{"compound": "tetragonal TaRuCo2", "space_group": "P4/mmm", "system": "sheared by +4.5% between the [001] and [110] axes", "method": "PET-OMat-S (machine-learned potential)", "strain energy Es [meV/atom]": 12.97, "shear stress τ [GPa]": 7.061}
{"compound": "LaBiAl2O6", "space_group": "R32", "system": "at 7.5 GPa", "method": "DFT (PBEsol)", "remark": "doubtful", "c [angstrom]": 12.84}
{"compound": "HfSeS", "space_group": "P-3m1", "method": "PBE+D3(BJ)", "unit cell dimension a [angstrom]": 3.656, "c [angstrom]": 23.67, "theoretical density [g/cm^3]": 7.016, "mean distance to the closest neighbouring atom [angstrom]": 2.601, "shortest S–neighbor distance in the first coordination shell [angstrom]": 2.548, "longest S bond length in the first coordination shell [angstrom]": 2.549}
{"compound": "Al3NPAs", "space_group": "P3m1", "method": "DFT (PBEsol)", "unit cell dimension a [angstrom]": 3.661, "c [angstrom]": 9.108, "theoretical density [g/cm^3]": 3.155, "mean distance to the closest neighbouring atom [angstrom]": 2.153, "shortest As–neighbor distance in the first coordination shell [angstrom]": 2.360, "longest As bond length in the first coordination shell [angstrom]": 2.432}
{"compound": "TaNb3Co8", "space_group": "P-4m2", "system": "-2% biaxial strain in the (001) plane", "method": "DFT (LDA)", "DOS near EF (about ±0.4 eV) [states/eV per atom]": 1.403, "strain energy Es [meV/atom]": 13.66, "average in-plane stress (σxx + σyy)/2 (tensile > 0) [GPa]": -9.226}
{"compound": "MnPS3", "space_group": "C2/m", "method": "HSE03", "calculated band gap [eV]": 2.45, "lab value": "band gap = 3.0 eV"}
{"compound": "Ce2HfO6", "space_group": "Immm", "system": "+1% uniaxial strain along [100]", "method": "DFT (PBEsol)", "cell volume per atom [Å³/atom]": 12.3}
{"compound": "NbSi2C3", "space_group": "P3m1", "system": "-2.4% biaxial strain in the (11-20) plane", "method": "DFT (LDA)", "cell volume per atom [Å³/atom]": 11.0}
{"compound": "tetragonal Sb2TaOsO8", "space_group": "I-4", "method": "DFT (PBE)", "remark": "doubtful", "DOS near EF (about ±0.4 eV) [states/eV per atom]": 0.232, "largest on-site spin moment [Bohr magnetons]": 0.292}
{"compound": "GaAlNAs", "space_group": "Pmm2", "system": "-3% uniaxial strain along [001]", "method": "DFT (PBE)", "DOS near EF (about ±0.2 eV) [states/eV per atom]": 0.115}
{"compound": "orthorhombic STO", "space_group": "Amm2", "system": "uniaxially strained by +3% along [001]", "method": "DFT (r2SCAN)", "strain energy Es [meV/atom]": 7.158, "applied uniaxial stress (σ > 0 for tension) [GPa]": 6.157}
{"compound": "orthorhombic Cd3SnTe4", "space_group": "Imma", "method": "PET-OMAD-S (machine-learned potential)", "vt (polycrystal) [km/s]": 1.770, "elastic Debye temperature θD [K]": 194.3}
{"compound": "rock-salt lanthanum monosulfide", "system": "(001) plane strained biaxially by +2%, remaining dimensions unchanged", "method": "DFT (PBEsol)", "calculated band gap [eV]": 0.00, "lab value": "unstrained LaS (Fm-3m): band gap = 0 eV (a metal, no gap)"}
{"compound": "cubic NaAu2", "space_group": "Fd-3m", "method": "DFT (PBE)", "remark": "doubtful", "cell volume per atom [Å³/atom]": 20.8, "lab value": "volume = 20.16 Å³/atom (diffraction)"}
{"compound": "rhombohedral Ga3Al2As4Sb", "space_group": "R3m", "system": "(0001) plane strained biaxially by +1.6%", "method": "DFT (PBEsol)", "calculated band gap [eV]": 0.00}
{"compound": "cubic Sr2CaWO6", "space_group": "Fm-3m", "system": "P = 2 GPa", "method": "vdW-DF-cx", "cell volume per atom [Å³/atom]": 13.8, "lab value": "Sr2CaWO6 (P21/c) at ambient pressure: volume = 13.84 Å³/atom (293 K, diffraction)"}